Computed values

We ran r²SCAN on Hf3GaC [Pm-3m] and found that its enthalpy of formation is -0.54 eV per atom.

We ran r2SCAN+rVV10 on ZnBeSi2N4 [Pc] and found that its enthalpy of formation is -1.21 eV per atom.

When Na2CdS2 [P3m1] is calculated with r2SCAN+rVV10, the enthalpy of formation is -1.08 eV per atom.

When TlGeI3 [Pnma] is calculated with r2SCAN+rVV10, the enthalpy of formation is -0.48 eV per atom.

We ran HSE on La5PtSe4 [I4/mmm] and found that its enthalpy of formation is -1.99 eV per atom.

We ran r²SCAN on CuCdGaS3 [Cm] and found that its enthalpy of formation is -0.72 eV per atom.

When IrAl15Bi8As8 [C2] is calculated with r2SCAN+rVV10, the enthalpy of formation is -0.18 eV per atom.

We ran r²SCAN on Zn3Ga2Se6 [R3] and found that its enthalpy of formation is -0.78 eV per atom.

When zircon-type LuCrO4 is calculated with r2SCAN+U, the enthalpy of formation is -2.75 eV per atom.

When spinel ZnFe2O4 [Fd-3m] is calculated with HSE, the enthalpy of formation is -1.70 eV per atom. Measurements on ZnFe2O4 (Fd-3m) find a formation enthalpy of -1171.9 kJ/mol, or -1.7352 eV/atom (franklinite, 298 K).

When SrAl2O4 [Pnma] is calculated with HSE, the enthalpy of formation is -2.98 eV per atom. Experiment gives SrAl2O4 (P21) a formation enthalpy of -2338.9 kJ/mol (298 K).

We ran r2SCAN+U on Mn16O31Cl [Fmm2] and found that its enthalpy of formation is -1.77 eV per atom.

When Y3Pd2Ge3 [Cmcm] is calculated with r²SCAN, the enthalpy of formation is -1.03 eV per atom.

We ran r²SCAN on ZrPd [Cmcm] and found that its enthalpy of formation is -0.68 eV per atom. In the lab, ZrPd (Cm) shows a formation enthalpy of -0.6353 eV/atom (high-temperature mixing calorimetry at 1400 K).

When Al5As3S3 [Pmm2] is calculated with r2SCAN+rVV10, the enthalpy of formation is -0.87 eV per atom.

We ran r²SCAN on Cu16Ga15MoSe24S8 [P1] and found that its enthalpy of formation is -0.57 eV per atom.